1. Al3Mg2Ni in P6_3/mmc, No. 194: DFT-r2SCAN lattice parameter along the a axis 5.242 Å, c-axis lattice parameter 8.138 Å, ρ 3.228 g/cm³, mean nearest-neighbour (NN) spacing 2.666 Å
2. Se3Sn4Te in R-3m, No. 166, +1.5% biaxial strain parallel to (0001): DFT-PBEsol lattice parameter along the a axis 4.333 Å, c-axis lattice parameter 40.95 Å, ρ 6.282 g/cm³, mean nearest-neighbour (NN) spacing 3.011 Å, smallest first-neighbour distance of selenium 2.993 Å, longest Se bond length in the first coordination shell 2.998 Å
3. Al2N3Sc in P-6m2, No. 187, -1.5% uniaxial deformation along [1-100]: DFT-HSE06 lattice parameter along the a axis 3.437 Å, c-axis lattice parameter 12.73 Å, ρ 3.553 g/cm³, mean nearest-neighbour (NN) spacing 1.986 Å, smallest first-neighbour distance of aluminum 1.970 Å, longest Al bond length in the first coordination shell 2.189 Å
4. CuFSeSr in P4/nmm, No. 129, +2% uniaxial deformation along [110]: DFT-HSE06 lattice parameter along the a axis 4.096 Å, c-axis lattice parameter 8.837 Å, ρ 5.583 g/cm³, mean nearest-neighbour (NN) spacing 2.510 Å, smallest first-neighbour distance of fluorine 2.486 Å, longest F bond length in the first coordination shell 2.486 Å [experiment: unstrained CuFSeSr (P4/nmm): a = 4.063, c = 8.842 Å (diffraction)]
5. AlB3As4 in R3m, at 10 GPa: DFT-r2SCAN lattice parameter along the a axis 3.428 Å, c-axis lattice parameter 34.59 Å, ρ 5.082 g/cm³, mean nearest-neighbour (NN) spacing 2.066 Å
6. HgS2Se3Zn4 in R3m, No. 160: DFT-HSE06 lattice parameter along the a axis 4.020 Å, c-axis lattice parameter 49.34 Å, ρ 5.504 g/cm³, mean nearest-neighbour (NN) spacing 2.421 Å
7. GaAlB2N4 in Pm, +3% biaxial strain in the (010) plane: DFT-r2SCAN lattice parameter along the a axis 4.761 Å, unit-cell edge length b 2.796 Å, c-axis lattice parameter 5.189 Å, ρ 4.191 g/cm³, mean nearest-neighbour (NN) spacing 1.692 Å, smallest first-neighbour distance of nitrogen 1.579 Å
8. wurtzite zinc(II) sulfide in P6_3mc, No. 186: DFT-r2SCAN lattice parameter along the a axis 3.804 Å, c-axis lattice parameter 6.246 Å, ρ 4.134 g/cm³, mean nearest-neighbour (NN) spacing 2.333 Å, smallest first-neighbour distance of sulfur 2.333 Å, longest S bond length in the first coordination shell 2.335 Å [experiment: a = 3.811, c = 6.234 Å (wurtzite, artificial material, X-ray diffraction), density = 4.09 g/cm³ (wurtzite 2H, X-ray density)]
9. Sc2InN3 in Immm, +0.8% biaxial strain in the (010) plane: DFT-r2SCAN lattice parameter along the a axis 3.264 Å, unit-cell edge length b 4.540 Å, c-axis lattice parameter 9.720 Å, ρ 5.689 g/cm³, mean nearest-neighbour (NN) spacing 2.249 Å, smallest first-neighbour distance of nitrogen 2.239 Å
10. Ga4MgV2 in I4/mmm, No. 139: DFT-r2SCAN lattice parameter along the a axis 6.457 Å, c-axis lattice parameter 5.170 Å, ρ 6.242 g/cm³, mean nearest-neighbour (NN) spacing 2.636 Å
11. wolframite indium tantalate, -1% uniaxial deformation along [010]: DFT-r2SCAN lattice parameter along the a axis 4.867 Å, unit-cell edge length b 5.741 Å, c-axis lattice parameter 5.175 Å, ρ 8.265 g/cm³, mean nearest-neighbour (NN) spacing 1.961 Å, smallest first-neighbour distance of tantalum 1.890 Å [experiment: InTaO4 (wolframite, P2/c): a = 4.826, b = 5.775, c = 5.155 Å (powder XRD, on the paper's own axes)]
12. HfK2O6Te in Fm-3m, No. 225: DFT-r2SCAN lattice parameter along the a axis 8.008 Å, ρ 6.212 g/cm³, mean nearest-neighbour (NN) spacing 2.123 Å
13. Hf5Pt3 in P-4m2, No. 115, +1% uniaxial deformation along [001]: DFT-r2SCAN lattice parameter along the a axis 5.292 Å, c-axis lattice parameter 5.331 Å, ρ 16.44 g/cm³, mean nearest-neighbour (NN) spacing 2.706 Å, smallest first-neighbour distance of hafnium 2.633 Å, longest Hf bond length in the first coordination shell 3.371 Å
14. InPtTi6 in Pm-3, No. 200: DFT-r2SCAN lattice parameter along the a axis 5.121 Å, ρ 7.383 g/cm³, mean nearest-neighbour (NN) spacing 2.558 Å
15. beta-selenium(IV) oxide in Pmc2_1, No. 26: r2SCAN+D3(BJ) lattice parameter along the a axis 5.088 Å, unit-cell edge length b 4.497 Å, c-axis lattice parameter 7.425 Å, ρ 4.338 g/cm³, mean nearest-neighbour (NN) spacing 1.684 Å, mean nearest-neighbour (NN) distance of selenium for a coordination number of 3 1.745 Å [experiment: SeO2 (downeyite, P42/mbc): density = 4.161 g/cm³ (X-ray)]
16. AgCu2Ir in P4/mmm, No. 123: DFT-r2SCAN lattice parameter along the a axis 2.723 Å, c-axis lattice parameter 7.367 Å, ρ 12.99 g/cm³, mean nearest-neighbour (NN) spacing 2.634 Å, smallest first-neighbour distance of copper 2.604 Å, longest Cu bond length in the first coordination shell 2.726 Å